Within HSE12s, Ti6IrPd [I4/mmm] is found to have a density of states within about 0.2 eV of the Fermi level of 0.913 states/eV per atom.
Nb4Mo3Pt [Pmmm] (+3% equibiaxial strain in (001)) was studied in GAM, where its calculated band gap equals 0.00 eV.
Within PET-OMAD-S (machine-learned potential), AuCu2VSe4 [P-42m] is found to have an energy of formation of -0.39 eV per atom.
Cu3AsS4 [P-43m] (+2% uniaxial deformation along [110], cell otherwise fixed) was studied in LAK, where its density of states within about 0.2 eV of the Fermi level equals 0.288 states/eV per atom.
Within r2SCAN, CsBrF2 [Pnnm] (pressure: 2 GPa) (remark: without LO-TO splitting) is found to have a top optical phonon of 450 cm⁻¹.
SrNa2SiTe4 [I-42m] was studied in PET-OMat-S (machine-learned potential), where its lowest optical phonon at the zone centre (negative if imaginary) equals 18.66 cm⁻¹.
Within HISS, ScLaPt2Al2 [P-3m1] (at 4 GPa) (remark: without LO-TO splitting) is found to have a top optical phonon of 345 cm⁻¹.
V2Si [I4/mcm] was studied in SevenNet-l3i5 (machine-learned potential), where its volume equals 13.2 Å³ per atom.
Within PBEsol, BeHg3Te4 [P-4m2] is found to have a shear modulus (Hill average) of 16.95 GPa, a Young's modulus (Hill average) of 45.25 GPa, an elastic constant C11 of 69.88 GPa, an elastic constant C12 of 26.84 GPa, an elastic constant C13 of 38.86 GPa and an elastic constant C33 of 62.19 GPa.
Within PBEsol, HfPtPd2 [I4/mmm] is found to have a resistivity times mean free path, ρλ (mean over directions) of 16.64 10⁻¹⁶ Ω m², a resistivity times mean free path, ρλ (in the basal plane) of 19.73 10⁻¹⁶ Ω m², a resistivity times mean free path, ρλ (along c) of 12.67 10⁻¹⁶ Ω m², a Poisson's ratio (Hill average) of 0.317, a longitudinal speed of sound in a polycrystal of 4.647 km/s and a transverse speed of sound in a polycrystal of 2.408 km/s.
MgAg2SnS4 [P-42m] was studied in PBEsol, where its lowest optical phonon at the zone centre (negative if imaginary) equals 21.96 cm⁻¹.
SrV2O6 [C2/m] (+2.4% biaxial strain in the (010) plane, other dimensions held) was studied in r2SCAN (remark: doubtful: two programs disagree under PBEsol), where its mean in-plane stress, positive in tension equals 1.512 GPa.
chalcopyrite LiGaSe2 was studied in GW (G₀W₀@r2SCAN), where its calculated band gap equals 3.76 eV. When it is measured, the band gap is 3.4 eV (powder, optical band gap).
Within PBEsol, TiNbSi2 [C2/m] is found to have a lowest optical phonon at the zone centre (negative if imaginary) of 28.70 cm⁻¹.
Within r2SCAN, Sc2InYN4 [R-3m] (remark: doubtful: it includes the strain energy of another functional's geometry) is found to have an energy of formation of -1.55 eV per atom.
MgSnZn2O4 [Pmm2] was studied in r2SCAN-L, where its calculated smallest direct gap equals 1.706 eV.